Q: What does DFT-r2SCAN give for ellisite (Tl3AsS3)?
A: The average volume per atom is 27.7 Å³ per atom.
In experiments on Tl3AsS3 (R3m), the volume is 26.41 Å³/atom (diffraction).

Q: What does r2SCAN+U give for Ba4NiSbO8 (Cmmm, No. 65)?
A: The average volume per atom is 15.6 Å³ per atom.